Computed values

Within r2SCAN, tetragonal KClO3 [I-42m, no. 121] is found to have a net magnetic moment μ of 0.00 μB/atom.
Within PBEsol+DMFT at 600 K with a fixed double counting, paramagnetic, orthorhombic titanium manganese arsenide (TiMnAs) [Pnma, no. 62] (double counting: fixed, bands: pbesol, kelvin: 600) is found to have a DMFT gap in the paramagnetic phase of 0.0 eV, a largest long-lived local moment of the paramagnet along a single axis from dynamical mean-field theory of 2.10 μ_B and a max. local √⟨m_z²⟩ (DMFT) of 2.73 μ_B.
Within r²SCAN+rVV10, orthorhombic magnesium beryllium sulfide (MgBeS2) [Pmn21, no. 31] is found to have a computed energy gap of 2.91 eV.
tetragonal manganese silicide (Mn13Si3) [P4mm, no. 99] was studied in r2SCAN (remark: the magnetic order is undecided), where its largest atomic magnetic moment equals 3.63 μ_B, its magnetization equals 0.00 T and its Fermi-level spin polarization magnitude equals 0.00 %.
Within r²SCAN+rVV10, triclinic cadmium lead arsenide (CdPbAs8) [P-1, no. 2] is found to have a bulk modulus B of 46 GPa.
Within r2SCAN, Al4O5 [P21/c] (no spin) is found to have a mass density of 3.53 g cm⁻³, a cohesive energy of the solid of 6.18 eV per atom and a density of states at the Fermi energy of 0.018 per eV per atom.
tetragonal Pd12Ag6Hg14Cd15S10 [P-4m2, no. 115] was studied in r²SCAN+rVV10, where its mass density equals 9.64 g cm⁻³, its decomposition energy (negative if stable) equals 52 meV atom⁻¹, its cohesive energy of the solid equals 2.72 eV per atom and its density of states at the Fermi energy equals 0.18 per eV per atom.
2H-WS2 [P63/mmc] was studied in HSE06, where its computed Eg (direct) equals 2.24 eV and its computed energy gap including spin-orbit interaction equals 1.52 eV. In the lab, WS2 (P63/mmc) shows a smallest direct gap of 1.97 eV (roughly, as the A exciton's energy, at an unstated temperature, by spectroscopic ellipsometry, on exfoliated multilayer flakes) and a band gap of 1.35 eV (layer-type).
orthorhombic Ba4BiSbTe [I212121, no. 24] (light: sun, lifetime: 1, gap: HSE06, bands: semilocal) was studied in AMSET (on r²SCAN's bands), where its electron mobility (μe) of the cell's absorber equals 19.6 cm²/(V s) and its hole mobility in the cell equals 41.3 cm²/(V s).
The (21-31) surface plane of hexagonal intermetallic Th3Fe14Be [P-62m, no. 189] was studied in r2SCAN, where its surface energy σ equals 2.01 J/m^2.
The (110) surface plane of cubic perovskite SrCoO3 was studied in r2SCAN, where its surface energy σ equals 0.95 J/m^2.
Within r2SCAN, monoclinic yttrium zirconium nickel silicide (YZrNi2Si2) [P21/m, no. 11] is found to have a mass density of 6.07 g cm⁻³, a decomposition energy (negative if stable) of 27 meV atom⁻¹, a cohesive energy of the solid of 5.60 eV per atom and a density of states at the Fermi energy of 0.44 per eV per atom.
Within PET-MAD, harmonic, on a structure that the potential relaxed and DFT didn't, hexagonal nickel silicide (NiSi) [P63/mmc, no. 194] is found to have a lowest Γ-point optical phonon frequency from a machine-learned potential (negative if imaginary) of 186 1/cm, a MLIP highest zone-center phonon frequency without the non-analytical correction of 356 1/cm, a lowest cell-doubling zone-boundary phonon frequency (MLIP, imaginary modes shown as negative) of -116 1/cm, a largest imaginary phonon frequency from a machine-learning potential (given as negative, 0 if none) of -116 1/cm and a maximum phonon frequency (machine-learning potential) of 394 1/cm. As measured, NiSi (Pnma) has a highest zone-centre phonon of 398 cm⁻¹ (film, Raman scattering at room temperature).
Within r²SCAN+rVV10, monoclinic zinc scandium sulfide (Zn2Sc2S5) [Cm, no. 8] is found to have a cell volume per atom of 20.3 Å3/atom.
Within r2SCAN, triclinic Sr3O2(SO4) [P-1, no. 2] is found to have a formation energy from the elements of -2.60 eV per atom.
Within SCAN, cubic antiperovskite La3AlN is found to have a computed energy gap of 0.00 eV.
La2AlCr2N5 [P-1] was studied in r2SCAN, where its formation energy from the elements equals -1.18 eV per atom.
tetragonal manganese germanide (MnGe2) [I4/mcm, no. 140] (double counting: fixed, bands: pbesol, kelvin: 600) was studied in PBEsol+DMFT at 600 K with a fixed double counting, paramagnetic, where its DMFT gap in the paramagnetic phase equals 0.0 eV, its DMFT mass enhancement equals 3.45, its electronic specific heat coefficient γ per formula unit from dynamical mean-field theory equals 37.1 mJ/(mol K²), its largest long-lived local moment of the paramagnet along a single axis from dynamical mean-field theory equals 1.63 μ_B and its max. local √⟨m_z²⟩ (DMFT) equals 2.46 μ_B.
hexagonal intermetallic Sc2MnAlBi [P-6m2, no. 187] was studied in r²SCAN+rVV10, where its largest atomic magnetic moment equals 3.62 μ_B, its magnetization equals 0.00 T, its Fermi-level spin polarization magnitude equals 0.00 % and its E(lowest non-FM order) − E(FM) equals -60 meV per magnetic atom.
Within the relaxation of a second structure type (r²SCAN), chalcopyrite MgGeSb2 is found to have a DFT band gap change on transformation to the α-NaFeO2-type structure of -0.68 eV and a volume change on transformation to the α-NaFeO2-type structure of -20.5 %.
orthorhombic YNiBO4 [Pnma, no. 62] was studied in r²SCAN+U, where its computed energy gap equals 3.54 eV.
tetragonal Fe4SnSe3S2 [I4/mmm, no. 139] was studied in r²SCAN+rVV10, where its largest atomic magnetic moment equals 2.97 μ_B, its magnetization equals 0.00 T, its Fermi-level spin polarization magnitude equals 0.00 % and its E(lowest non-FM order) − E(FM) equals -220 meV per magnetic atom.
Within r2SCAN, trigonal barium lanthanum oxide (BaLaO2) [P-3m1, no. 164] (remark: the magnetic order is undecided) is found to have a net magnetic moment μ of 0.00 μB/atom.
Within r2SCAN, rock-salt NbC [Fm-3m] (no spin) is found to have a cell volume per atom of 11.2 Å3/atom. Measurements on NbC (Fm-3m) find a volume of 11.16 Å³/atom (diffraction).